We ran EAM (force field) on W<sub>4</sub>Ag (space group I4/mmm) and found that its volume is 16.4 Å³ per atom.
When Mg<sub>2</sub>CdAsCl<sub>3</sub> (space group P4/mmm) is calculated with DFT-PBE, the volume is 22.9 Å³ per atom.
We ran DFT-PBE on Co<sub>6</sub>ZrSiGe<sub>5</sub> (space group P6mm) (under an applied pressure of 10 GPa) and found that its volume is 12.5 Å³ per atom.
When KSn<sub>3</sub>P<sub>3</sub> (space group Pnma) is calculated with DFT-PBE, the volume is 29.5 Å³ per atom.
We ran DFT-PBEsol on Ti<sub>5</sub>Ge<sub>3</sub> (space group P6<sub>3</sub>/mcm) (-1% biaxial strain parallel to (11-20)) and found that its volume is 15.5 Å³ per atom. In the lab, unstrained Ti5Ge3 (P63/mcm) shows a volume of 16.06 Å³/atom (diffraction).
We ran SevenNet-l3i5 (machine-learned potential) on In4P3As (space group Amm2) and found that its volume is 27.2 Å³ per atom.
We ran DFT-PBE on ScZr<sub>3</sub>Al<sub>12</sub> (space group P4mm) and found that its volume is 17.5 Å³ per atom.
We ran DFT (r2SCAN) on Sn2Ge3SiN8 (space group Cm) (+0.5% biaxial strain in the (001) plane) and found that its volume is 10.8 Å³ per atom.
When NaAs (space group P4/mmm) is calculated with PET-OMat-S (machine-learned potential), the volume is 20.5 Å³ per atom.
We ran DFT-PBEsol on BaIn<sub>2</sub>Al<sub>2</sub> (space group Imm2) (+2.4% biaxial strain parallel to (001)) and found that its volume is 26.5 Å³ per atom.
When VSnTe<sub>4</sub> (space group P-3m1) is calculated with PBE+D3(BJ), the volume is 27.2 Å³ per atom.
When AlCu (space group R-3m) is calculated with PET-OMAD-S (machine-learned potential), the volume is 13.3 Å³ per atom. As measured, AlCu (C2/m) has a volume of 14.03 Å³/atom (diffraction).
When Ta<sub>2</sub>Cl (space group C2/m) is calculated with DFT (r2SCAN), the volume is 17.9 Å³ per atom.
When Cd5S4Se (space group Imm2) (-1.2% uniaxial strain along [001]) is calculated with DFT-PBEsol, the volume is 25.4 Å³ per atom.
When Pd2CoNi (space group P-6m2) is calculated with DFT-PBEsol, the volume is 12.7 Å³ per atom.
We ran SevenNet-0 (machine-learned potential) on Cu<sub>2</sub>InAlO<sub>4</sub> (space group P2/m) and found that its volume is 12.2 Å³ per atom.
When Sn3SiGe2 (space group Imm2) (+1% biaxial strain in the (001) plane) is calculated with DFT-PBE, the volume is 29.7 Å³ per atom.
When A15 V3Pb (space group Pm-3n) is calculated with DFT-PBEsol, the volume is 15.2 Å³ per atom. Measurements on V3Pb (Pm-3n) find a volume of 15.04 Å³/atom (diffraction).
We ran GFN1-xTB (tight binding) on Si<sub>2</sub>GeSn (space group P-4m2) and found that its volume is 24.9 Å³ per atom.
When Ru<sub>3</sub>Rh (space group P-6m2) (-1% biaxial strain parallel to (0001)) is calculated with DFT-PBE, the volume is 13.7 Å³ per atom.
We ran optB88-vdW on NaH (space group Fm-3m) and found that its volume is 13.8 Å³ per atom. In the lab, NaH (Fm-3m) shows a volume of 14.53 Å³/atom (diffraction).
When Pr (space group Fm-3m) is calculated with MACE-MPA-0 (machine-learned potential), the volume is 36.3 Å³ per atom. Experimentally, Pr (P63/mmc) has a volume of 34.56 Å³/atom (diffraction).
When rocksalt LaS (space group Fm-3m) is calculated with DFT (r2SCAN), the volume is 25.5 Å³ per atom. When it is measured, the volume is 25.08 Å³/atom (diffraction).
We ran DFT-PBEsol on HfZrGe<sub>2</sub>O<sub>8</sub> (space group I-4) (uniaxial strain ∥ [001]: -3%) and found that its volume is 10.2 Å³ per atom.
When WMoO6 (space group Pmm2) is calculated with PET-OMat-S (machine-learned potential), the volume is 14.3 Å³ per atom.
When In<sub>2</sub>GaAs<sub>3</sub> (space group P3m1) is calculated with SevenNet-0 (machine-learned potential), the volume is 27.7 Å³ per atom.
We ran DFT-PBEsol on Fe3PdNi2 (space group C2/m) (-2% biaxial strain in the (001) plane) and found that its volume is 11.4 Å³ per atom.
We ran Stillinger-Weber (force field) on CdHgSe<sub>2</sub> (space group P3m1) (uniaxial strain ∥ [1-100]: -2.4%) and found that its volume is 27.6 Å³ per atom.
We ran DFT-PBE on cristobalite-like BPO<sub>4</sub> (uniaxial strain ∥ [100]: -0.5%) and found that its volume is 11.0 Å³ per atom. When unstrained BPO4 (I-4) is measured, the volume is 10.38 Å³/atom (diffraction).
When IrPt2 (space group Immm) (+3% biaxial strain in the (001) plane) is calculated with DFT-PBE, the volume is 15.8 Å³ per atom.
We ran DFT (LDA) on GaAl<sub>2</sub>N<sub>3</sub> (space group Immm) and found that its volume is 8.5 Å³ per atom.
When In<sub>4</sub>Ga<sub>2</sub>P<sub>5</sub>As (space group Pm) (-1% biaxial strain parallel to (100)) is calculated with PET-OMAD-S (machine-learned potential), the volume is 23.8 Å³ per atom.